GGA-PBEsol run on Ag3AsS4 [Pmn21] finished: average volume per atom = 21.7 Å^3/atom; vs expt.: volume = 22.33 Å³/atom (diffraction)